formula; space group; system; observed; functional; remark; result
(11-20) Cd2SeTe surface; P3m1, No. 156; film 8.9 angstroms in thickness; -; GGA-PBEsol; -; electron affinity (EA) 4.07 eV
(010) AgCuS surface; Cmcm, No. 63; film 13.4 angstroms in thickness; -; GGA-PBEsol; -; E_vac − E_VBM 4.84 eV
(11-20) NaSbTe2 surface; P3m1, No. 156; film 15.6 angstroms in thickness; -; PET-OMAD-S (machine-learned potential); doubtful: the cells may differ in a second way, such as a distortion that only some of them made, so their differences needn't come from the stated change; specific surface energy 0.05 J/m2
PtPdSi; I-4m2; neutral Pt vacancy, 24-atom cell; -; GGA-PBE; -; N(E) within ~0.4 eV of E_F 0.407 states/eV per atom
In3Ni2; P-3m1, No. 164; -; formation enthalpy -104 kJ/mol (at 298 K); GGA-PBEsol; -; formation energy per atom -0.21 eV atom⁻¹
GeSb2Sc2Se7; P-3m1, No. 164; -; -; LDA; -; "calculated largest energy gap near the Fermi level 0.339 eV; calculated energy of the lowest unoccupied state relative to the highest occupied state 0.339 eV"
AgCCd2Cl; Pm, No. 6; point defect V_Cd (q = 0), supercell size: 30 atoms, reference: pure elements; -; r²SCAN; doubtful: it includes the strain energy of another functional's geometry; E_f 1.78 eV
(100) BaF4Sr surface; Pmn2_1, No. 31; film 8.0 angstroms in thickness; -; HSE06@PBE; -; calculated min. direct gap 7.899 eV
MgO2Sn; Aem2, No. 39; 2D form, 2 ML; -; HSE06@PBE; -; calculated E_gap 2.01 eV
G-phase Ni16Si7V6; -; point defect Sb_Si (site 2 of 2), 1-in-7 replacement; -; LDA; doubtful: it includes the strain energy of another functional's geometry; energy of substitution 3.43 eV
ZrVSi; P4/nmm; (100) surface, 11.1 Å film; -; GGA-PBEsol; -; N(E) within ~0.2 eV of E_F 0.744 states/eV per atom
cubic TeZn; -; -; longitudinal speed of sound 3.8 km/s (298 K), Debye temperature 220 K (from elastic constants, from measured elastic constants); vdW-DF-cx; -; "isotropic aggregate V_P 3.734 km s⁻¹; transverse acoustic velocity v_T in polycrystalline form 1.942 km s⁻¹; Θ_D (elastic) 210.1 K"